Simulation summary

Calculations on Mg2Fe3In (R-3m) with PET-OMat-S (machine-learned potential) yield an elastic stiffness constant C44 of 44.21 GPa, a ν_H of 0.284, a longitudinal acoustic velocity (polycrystalline average) of 5.023 km s⁻¹, a transverse elastic wave velocity in the polycrystal of 2.760 km s⁻¹ and a θ_D from elastic constants of 361.4 K.
With DFT (PBEsol), we obtain for wurtzite GaSb (P63mc) an elastic stiffness constant C44 of 24.24 GPa, a ν_H of 0.253, a theoretical Vickers hardness (H_v, empirical model) of 4.540 GPa, a longitudinal acoustic velocity (polycrystalline average) of 4.039 km s⁻¹, a transverse elastic wave velocity in the polycrystal of 2.322 km s⁻¹ and a θ_D from elastic constants of 251.3 K. As measured, GaSb (F-43m) has a Poisson's ratio of 0.248 (isotropic average of measured elastic constants), a microindentation hardness of 469 kgf/mm², a longitudinal speed of sound of 4.26 km/s (298 K), a transverse speed of sound of 2.52 km/s and a Debye temperature of 265 K (bulk value).
With DFT (r2SCAN), we obtain for TaWCo4 (P-3m1) an elastic stiffness constant C44 of 97.90 GPa, a ν_H of 0.305, a longitudinal acoustic velocity (polycrystalline average) of 5.811 km s⁻¹, a transverse elastic wave velocity in the polycrystal of 3.080 km s⁻¹ and a θ_D from elastic constants of 447.4 K.
With hybrid DFT (HSE06), we obtain for LiScRhPt (F-43m) an elastic stiffness constant C44 of 57.78 GPa, a ν_H of 0.337, a longitudinal acoustic velocity (polycrystalline average) of 4.469 km s⁻¹, a transverse elastic wave velocity in the polycrystal of 2.215 km s⁻¹ and a θ_D from elastic constants of 300.8 K.
Calculations on WMnGaC (P-6m2) with PET-OMat-S (machine-learned potential) yield an elastic stiffness constant C44 of 105.7 GPa, a ν_H of 0.294, a longitudinal acoustic velocity (polycrystalline average) of 5.269 km s⁻¹, a transverse elastic wave velocity in the polycrystal of 2.846 km s⁻¹ and a θ_D from elastic constants of 410.0 K.
With CHGNet 0.3.0 (machine-learned potential), we obtain for Y2CrAlO6 (P4/mmm) (remark: not the ground state) an elastic stiffness constant C44 of 89.48 GPa, a ν_H of 0.303, a longitudinal acoustic velocity (polycrystalline average) of 7.920 km s⁻¹, a transverse elastic wave velocity in the polycrystal of 4.212 km s⁻¹ and a θ_D from elastic constants of 632.8 K.
With MACE-MPA-0 (machine-learned potential), we obtain for ScFe2Ga4 (I4/mmm) an elastic stiffness constant C44 of 44.39 GPa, a ν_H of 0.267, a longitudinal acoustic velocity (polycrystalline average) of 5.099 km s⁻¹, a transverse elastic wave velocity in the polycrystal of 2.876 km s⁻¹ and a θ_D from elastic constants of 388.7 K.
With PET-OMat-S (machine-learned potential), we obtain for HfZrNbN2 (R3m) an elastic stiffness constant C44 of 104.2 GPa, a ν_H of 0.285, a longitudinal acoustic velocity (polycrystalline average) of 6.066 km s⁻¹, a transverse elastic wave velocity in the polycrystal of 3.324 km s⁻¹ and a θ_D from elastic constants of 461.1 K.